Within SevenNet-0 (machine-learned potential), Sr2TiNbO6 in I4/m (remark: without LO-TO splitting) is found to have a highest zone-center phonon frequency of 670 cm-1.

Within SevenNet-0 (machine-learned potential), ZnHgSeTe in R3m is found to have an elastic constant C44 of 11.59 GPa.

When La2TiNiO6 (P21/c) is measured, the ordered moment is 2.05 μB (for Ni, 1.5 K, neutron powder diffraction). Within PBEsol, La2TiNiO6 in Fm-3m is found to have a largest spin moment on one atom of 1.504 μB.

Within PBE+D3(BJ), CuBiSbCl in P3m1 (external pressure of 1 GPa) is found to have a volume of 28.4 Å³/atom.

HfZr2VN4 in Pmm2 was studied in HSE06, where its largest spin moment on one atom equals 2.263 μB.

Within HSE06, a nanosheet of CdI2 (cadmium(II) iodide) (under an in-plane biaxial strain of -0.8%) is found to have a calculated smallest direct gap of 3.730 eV.

Ti5MnSn5 in Immm was studied in PBE, where its formation energy equals -0.23 eV/atom.

Ge7Si in P3m1 (+1% (0001) biaxial strain) was studied in GFN1-xTB (tight binding) (remark: doubtful: the gap is so narrow that the bands may be crossed or inverted), where its calculated smallest direct gap equals 0.095 eV.